Calculated properties

Crystal  Symmetry  System  Functional  Result  observed
Cu₃Cr₄Te₈  No. 44  -  r²SCAN  largest local moment 3.14 Bohr magnetons; saturation magnetic polarisation Js 0.37 T; unsigned degree of spin polarisation at EF 37 %; energy advantage of parallel spin alignment over the best alternative arrangement 16 meV per magnetic atom  -
RbLiMoO₄ (rubidium lithium molybdate)  No. 9  -  BSE on r²SCAN  O K-edge linear dichroism 2.67 Mb; redshift of the first oxygen K-edge peak from the conduction band onset by the Bethe-Salpeter equation 4.1 eV  -
InO(OH) (indium oxyhydroxide)  No. 31  -  r²SCAN  volume per atom 10.0 Å^3/atom  volume 9.80 Å³/atom (diffraction)
BeCdSi₂P₄  No. 82  -  derived from AMSET without the carriers' screening of phonons (r²SCAN's bands fitted to HSE06's, with spin-orbit coupling), and from the phonons' Boltzmann equation (r²SCAN)  peak p-type ZT at 600 K with the lattice thermal conductivity scaled from 300 K 0.2  -
Ba₂Ge₃O₈  No. 12  -  r²SCANh  theoretical smallest direct gap 4.61 eV; theoretical E_gap with SO coupling 4.13 eV; ρ_calc 5.81 g/cm3; formation energy with respect to competing phases 120 meV per atom  -
Pt4SeS3  I-42m  -  r²SCAN  theoretical band gap 0.65 eV  -
Ga₃BO₆  No. 62  -  r²SCAN  shear elastic modulus 96 GPa; Young's modulus 251 GPa  -
BiInO₃ (bismuth indate)  No. 33  -  HSE  formation energy from the elements -1.33 eV/atom  -
scheelite rubidium perrhenate  -  -  HSE  net magnetic moment μ 0.00 μB per atom  -
LaAg₈Al₄  No. 139  (301) surface plane  r²SCAN  E_surf 1.17 J m-2  -
trirutile zinc tantalate  -  -  Boltzmann equation in r²SCAN  fraction of the phonon thermal conductivity carried by interband tunneling at 300 K (r2SCAN BTE) 15.18 %; r2SCAN anisotropy ratio (max/min) of the lattice thermal conductivity κL at 300 K 1.15; lowest directional κL at 300 K (r2SCAN) 4.07 W m-1 K-1; r2SCAN average phonon linewidth-to-frequency ratio at 300 K 4.2 %; Tr(κL)/3 at 300 K from DFT (r2SCAN) and the Boltzmann transport equation 4.47 W m-1 K-1  -
famatinite-type Cu₃AsSe₄  -  -  r²SCAN+rVV10  resistivity–mean free path product 51.4 10⁻¹⁶ Ω m²; ρλ along the best axis 48.3 10⁻¹⁶ Ω m²; resistivity–mean free path product along the least favorable axis 58.8 10⁻¹⁶ Ω m²; current spin polarization P (majority minus minority) 0.00 %  -
Hf2O  Pnnm  -  r²SCAN, from the Fermi surface  ⟨ħω_p⟩ 3.16 eV  -
La(CN₂)Br  No. 11  -  r²SCAN's bands fitted to HSE06's (with spin-orbit coupling)  electronic band gap used (HSE06 hybrid functional, spin-orbit effects included) 4.51 eV  -
AgZnInSe₃  No. 8  -  AMSET without the carriers' screening of phonons (r²SCAN's bands fitted to HSE06's, with spin-orbit coupling)  n-type carrier mobility at 600 K computed with AMSET 239 cm² V⁻¹ s⁻¹; maximum n-type power factor at 600 K (AMSET) 5.2 μW/(cm K²); AMSET thermopower at n = 10¹⁹ cm⁻³ and T = 600 K -140 μV/K; zT_max (n-type, 600 K, assumed κ_lat) 0.26; AMSET-calculated n-type mobility at 600 K along the axis with the second-highest mobility 236 cm² V⁻¹ s⁻¹; inverse electron lifetime due to polar phonons in the impurity-free crystal at 600 K 54.1 per ps  -
MnNb₃S₆  No. 182  -  r²SCAN  formation energy from the elements -1.32 eV/atom  -
Bi₂Sn₂Te₅  No. 164  -  r²SCAN+rVV10  shear elastic modulus 22 GPa; Young's modulus 55 GPa  -
α-BaZn2As2  Pnma  -  r²SCAN+rVV10  net magnetic moment μ 0.00 μB per atom  -
CeHf₃O₈  No. 2  -  r²SCAN+rVV10  shear elastic modulus 74 GPa; Young's modulus 190 GPa  -
BaGa₂GeSe₆ (BGGSe)  No. 1  (110) surface plane  r²SCAN  E_surf 0.39 J m-2  -
ZnMoO₂  No. 166  (0001) surface plane  r²SCAN  E_surf 0.43 J m-2  -
Ti2AlB2  P-6m2  -  r²SCAN  ρ(300 K) for 8 nm × 8 nm wire from r2SCAN 21.5 micro-ohm cm  -
Al4B6O15  R3  -  r²SCAN0  static dielectric constant 5.2  -
Mg₂ScCr₃Se₈  No. 166  -  r²SCAN  bulk elastic modulus 68 GPa  -